DFT results

| Compound | Space group | Case | Functional | Remark | CBM depth below vacuum [eV] | expt. |
|---|---|---|---|---|---|---|
| ferroelectric lithium niobate | - | (11-20) surface plane, t_film = 7.8 Å | r2SCAN | - | 4.08 | LiNbO3 (R3c): electron affinity 1.5 eV |
| corundum-type In2O3 | R-3c | (0001) surface, 7.4 Å film | PBE | - | 5.08 | In2O3 (Ia-3): electron affinity 4.5 eV |
| silver indium telluride | R3m, no. 160 | (11-20) surface plane, t_film = 9.3 Å | PBEsol | - | 4.43 | - |
| hafnium zirconium sulfide HfZrS4 | C2/m, no. 12 | 2D sheet, 1L | LDA | - | 5.63 | - |
| silica | - | slab model of the (010) surface, approximately 9 Å thick | SCAN | - | 4.81 | - |
| Si3Ge2Sn | Imm2 | (010) surface, 8.1 Å film, hydrogen-capped | PW91 | - | 3.59 | - |
| lithium indium oxide | R-3m, no. 166 | (11-20) surface plane, t_film = 4.8 Å | r2SCAN | - | 3.69 | - |
| Ga2TeSe | P3m1 | sheet, 2 layers | PBEsol+D3(BJ) | doubtful | 3.79 | - |
| tantalum pentoxide | Cmmm, no. 65 | (010) surface plane, t_film = 13.1 Å | PBE | - | 4.64 | Ta2O5 (phase not stated): electron affinity 3.3 eV |
| SnSiGe | Cm, no. 8 | (010) surface plane, slab thickness 4.2 Å, H-passivated | PBE | - | 3.15 | - |
| antimony trisulfide | R-3m, no. 166 | 2D sheet, thickness of 2 layers | r2SCAN+D3(BJ) | - | 5.03 | - |
| Sb2Se3 | Pnma | sheet, 2 layers | r2SCAN | - | 4.18 | Sb2Se3 (Pnma): electron affinity 4.15 eV |
| wurtzite cadmium telluride | - | (10-10) surface plane, t_film = 12.1 Å | HSE06@PBE | - | 3.90 | CdTe (F-43m): electron affinity 4.28 eV |
| Pb5S4Te | R-3m | (11-20) surface, 4.3 Å film | HSE03 | - | 3.06 | - |
| cuprous oxide | Pn-3m, no. 224 | (111) surface plane, t_film = 7.3 Å | LDA | - | 4.60 | Cu2O (Pn-3m): electron affinity 3.1 eV (approximate value) |
| strontium hafnium titanium oxide Sr2HfTiO6 | I4/m, no. 87 | (100) surface plane, t_film = 5.7 Å | PBE | - | 1.82 | - |
| indium gallium selenide InGa3Se4 | P2_1/m, no. 11 | 2D sheet, thickness of 2 layers | PBE+D3(BJ) | - | 4.27 | - |
| SnGeO4 | P2_1/c, no. 14 | (010) surface plane, t_film = 9.4 Å | PBE | - | 6.44 | - |
| gallium aluminum arsenide Ga2Al3As5 | R3m, no. 160 | (11-20) surface plane, t_film = 4.1 Å | PBEsol | - | 3.57 | - |
| cadmium manganese telluride CdMnTe2 | P3m1, no. 156 | (11-20) surface plane, t_film = 4.5 Å | HSE06 | not the ground state | 3.14 | - |
| cubic cadmium fluoride | - | (110) surface plane, t_film = 3.8 Å | PBEsol | - | 4.57 | CdF2 (fluorite, Fm-3m): electron affinity 4 eV (single crystal, photoemission yield) |
| clinopyroxene magnesium metagermanate | C2/c, no. 15 | (001) surface plane, t_film = 7.6 Å | PBE | - | 4.59 | - |
| GaIn2As2Sb | Imm2, no. 44 | (010) surface plane, t_film = 19.3 Å | r2SCAN | - | 4.10 | - |
| Lu2Si3N4O3 | P-42_1m, no. 113 | (100) surface plane, t_film = 3.8 Å | PBE | - | 2.85 | - |
| In2GaAs3 | P3m1 | (11-20) surface, 10.7 Å film | PBE | - | 4.21 | - |
| Mg2AsI | R3m, no. 160 | (11-20) surface plane, t_film = 4.5 Å | HSE06@PBE | - | 3.13 | - |
| zirconium tin sulfide ZrSnS4 | P2/m, no. 10 | 2D sheet, 1L | LDA | - | 6.58 | - |
| GeSi3H | - | 2D sheet, outermost H replaced by Br | HSE06@PBE | - | 4.51 | - |
| zinc-blende gallium phosphide | F-43m, no. 216 | (110) surface plane, t_film = 7.8 Å | r2SCAN+rVV10 | - | 4.16 | electron affinity 3.45 eV (single crystal, (110) face, cleaved surface, approximate preliminary value, photoemission) |
| magnesium titanate | - | 2D sheet | HSE06 | - | 1.14 | - |
| B3P2N | Cmcm | sheet, 2 layers | LDA | - | 4.49 | - |
| alpha-tin monoxide | - | 2D sheet, thickness of 4 layers | LDA | - | 4.17 | SnO (P4/nmm): electron affinity 3.8 eV (printed film about 4 nm thick, UPS) |